Formula	Space group	System	Method	Calculated band gap [eV]	measured
CaSe2	C2/c	-	B3PW91	1.73	-
rhombohedral In₅Ga₂N₇	R3m, no. 160	-	DFT-PBEsol	0.00	-
InSiO3	P-31m	-2% uniaxial strain along [1-100]	evGW0@r²SCAN	4.46	-
orthorhombic ZrRhPdAg	Pmmm, no. 47	in the ZrRhPdCu lattice	DFT-HSE06	0.00	-
cubic Mg₂Al₆N	Fm3̄m, no. 225	in the Mg₂Sc₆N lattice	DFT-HSE06	0.00	-
VPO5	P4/nmm	started as P4/nmm	DSH	4.30	-
rhombohedral ordered MgGeS₁.₅Se₀.₅	R3̄m, no. 166	-	GW (G₀W₀@HSE06)	1.28	-
tetragonal HfFe₄Al₈	I4/mmm, no. 139	at 5 GPa	HISS	0.00	-
ZrSn3Se8	-	sheet	PBEsol+SOC	0.00	-
tetragonal InGa₆P₇	I4̄m2, no. 119	(110) plane strained biaxially by +2%	DFT-r2SCAN	1.53	-
rhombohedral In₂Ga₅PSb₆	R3m, no. 160	[0001] axis strained by +3.6%, remaining dimensions unchanged	DFT-HSE06	0.00	-
tetragonal CsPdC₂N₂Br	I4/mmm, no. 139	at 2 GPa	DFT-HSE06	2.55	-
monoclinic Si₂HCl₅	P2₁/c, no. 14	uniaxial strain ε = +2.4% along [001]	r²SCAN+D3(BJ)	5.27	-
rhombohedral InBAs₂	R3m, no. 160	-	DFT-HSE06	0.00	-
orthorhombic Ag₂Al	Pmmn, no. 59	-1.5% biaxial strain parallel to (001), zero out-of-plane strain	DFT-PBEsol	0.00	-
tetragonal Ag₂NiAu	P4/mmm, no. 123	at 3 GPa	HISS+SOC	0.00	-
monoclinic Si₂H₂Cl₄	P2₁/c, no. 14	at 1 GPa	HSE06+D3	5.84	-
ZrTiO4	P-421m	-	evGW0@r²SCAN	4.33	ZrTiO4 (alloy, Pbcn): band gap 3.65 eV (diffuse reflectance at room temperature)
orthorhombic ordered Sr₀.₅Ca₀.₅NbO₃	Pmn2₁, no. 31	uniaxial strain ε = +2.25% along [010]	DFT-HSE06	0.00	-
orthorhombic Mg₃TeSe₂	Immm, no. 71	+2% biaxial strain parallel to (010), zero out-of-plane strain	DFT-r2SCAN	1.32	-
monoclinic ZrSnSe₂Te₂	P2/m, no. 10	in the TiSnSe₂Te₂ lattice	MGGAC	0.00	-
cubic CdIrNiGa	F4̄3m, no. 216	-	HSEsol	0.00	-
orthorhombic Nb₆Mg₃Ag	Amm2, no. 38	-	HSEsol+SOC	0.00	-
tetragonal Mg₂ZnS₂Se	I4mm, no. 107	-	rSCAN	1.60	-